First-principles data

SnBiScTe4, sheet by PBE -> formation energy -0.56 eV/atom
C15 HfV2, +1% biaxial strain in the (001) plane by LDA -> calculated band gap E_g 0.00 eV; vs experimental value: unstrained HfV2 (C15 Laves (MgCu2 type), Fd-3m): band gap = 0 eV (a metal, no gap)
Nb3V3As2 (R32), +1.6% uniaxial strain along [11-20] by PW91 -> calculated band gap E_g 0.00 eV
Nb2CN (Pmmm), +0.75% uniaxial strain along [010] by MACE-MPA-0 (machine-learned potential) -> elastic strain energy 0.452 meV atom⁻¹, stress along the uniaxial loading direction (positive for tension) 1.691 GPa
InSc3O6 (Cm) by WC -> CBM effective mass 0.53 m_e
In2BSb3 (Imm2) by PET-MAD-S 1.6 (machine-learned potential) -> cell volume per atom 28.3 Å³/atom
TiHfCN (P4/mmm) by r2SCAN -> cell volume per atom 11.1 Å³/atom
Sr2CuO2Br2 (I4/mmm) by PBE+D4 -> cell volume per atom 19.7 Å³/atom; vs experimental value: volume = 19.50 Å³/atom (diffraction)
AlSb (F-43m), +0.8% biaxial strain in the (001) plane by PBEsol+D3(BJ)-ATM -> calculated minimum direct band gap 1.575 eV; vs experimental value: unstrained AlSb (F-43m): smallest direct gap = 2.22 eV (300 K, optical)
3R-MoSe2 (R3m) by PBE+D3(BJ) -> calculated minimum direct band gap 1.538 eV; vs experimental value: MoSe2 (P63/mmc): smallest direct gap = 1.47 eV (single crystal, optical absorption)
Pd (palladium) (I4/mmm) by MACE-MPA-0 (machine-learned potential) -> E − E_fcc 43.90 meV atom⁻¹
CaMg4Zr (P-6m2) by PBEsol -> calculated band gap E_g 0.00 eV
CsBa2PBr2 (P-6m2) by LAK (remark: doubtful) -> m_h* (harmonic average over directions) 3.550 m_e
Ruddlesden–Popper Sr3Co2O5Cl2 by revTPSS -> density of electronic states g(E) within roughly 0.4 eV on either side of the Fermi level 0.503 states/eV per atom, degree of spin polarisation around E_F -56.43 %, maximum site-projected spin moment 1.558 μB
ordered CdS0.75Se0.25 (P3m1) by r2SCAN -> cell parameter a 4.210 angstrom, c lattice constant 13.71 angstrom, ρ 4.931 g/cc, mean distance to the closest neighbouring atom 2.562 angstrom
ordered Sn0.0625Ge0.1875Si0.75 (R3m), -0.75% biaxial strain in the (0001) plane by r2SCAN -> cell parameter a 3.892 angstrom, c lattice constant 77.24 angstrom, ρ 3.312 g/cc, mean distance to the closest neighbouring atom 2.372 angstrom, d_min(Ge–first shell) 2.389 angstrom, distance from Ge to its farthest first-shell neighbor 2.407 angstrom